Simulation summary

[r2SCAN meta-GGA] Be₂MgS₂Se [Cc, no. 9], -1.2% uniaxial strain parallel to [001] (remark: without LO-TO splitting): ω_max(Γ) = 554 cm-1
[rVV10] TiRe3S6Te2 [P3m1] (remark: without LO-TO splitting): ω_max(Γ) = 386 cm-1
[r²SCAN+rVV10] Mo₂S₃Te₃Zr [P3m1, no. 156] (remark: without LO-TO splitting): ω_max(Γ) = 364 cm-1
[PET-MAD-S 1.6+D3(BJ) (machine-learned potential)] CsCu₃Se₂ [P3̄m1, no. 164] (remark: without LO-TO splitting): ω_max(Γ) = 334 cm-1
[PET-OMat-S (machine-learned potential)] corundum-type V2O3 [R-3c], -3.6% biaxial strain in the (10-10) plane, other dimensions held (remark: without LO-TO splitting): ω_max(Γ) = 736 cm-1
[SevenNet-l3i5 (machine-learned potential)] MgHg2O3 [Pmm2] (remark: without LO-TO splitting): ω_max(Γ) = 485 cm-1
[r2SCAN meta-GGA] Br₄Rb₂S [I4/mmm, no. 139] (remark: without LO-TO splitting): ω_max(Γ) = 215 cm-1
[HSE06+D3(BJ)] Bi₂MgTe₄ [R3̄m, no. 166], sheared by +3.6% between the [0001] and [11̄00] axes (remark: without LO-TO splitting): ω_max(Γ) = 243 cm-1
[r2SCAN meta-GGA] PbTe [P6₃/mmc, no. 194] (remark: without LO-TO splitting): ω_max(Γ) = 108 cm-1 [lab value: PbTe (rock salt, Fm-3m): highest zone-centre phonon 18 cm⁻¹ (5 K, optical spectroscopy)]
[HSE06 hybrid DFT] Br₂FrK [R3̄m, no. 166], fixed FrKI₂ cell (remark: without LO-TO splitting): ω_max(Γ) = 79 cm-1
[DFT (PBEsol)] NbRh2Al3 [P4/mmm] (remark: without LO-TO splitting): ω_max(Γ) = 397 cm-1
[r2SCAN meta-GGA] ordered Sn₀.₄Ge₀.₂Si₀.₄ [R3̄m, no. 166], under biaxial strain of -0.8% in the (0001) plane (remark: without LO-TO splitting): ω_max(Γ) = 404 cm-1
[DFT (PBEsol)] Cu₂MnPt [I4/mmm, no. 139] (remark: without LO-TO splitting): ω_max(Γ) = 246 cm-1
[r²SCAN+rVV10] SnSe [P3m1], on the lattice of GeSe (remark: without LO-TO splitting): ω_max(Γ) = 221 cm-1
[DFT (PBEsol)] AlGa₃In₂N₆ [P1, no. 1] (remark: without LO-TO splitting): ω_max(Γ) = 685 cm-1
[SevenNet-0+D3(BJ) (machine-learned potential)] ordered Mg₀.₂Cd₀.₄Zn₀.₄O [R3m, no. 160], under biaxial strain of -1% in the (101̄0) plane (remark: without LO-TO splitting): ω_max(Γ) = 581 cm-1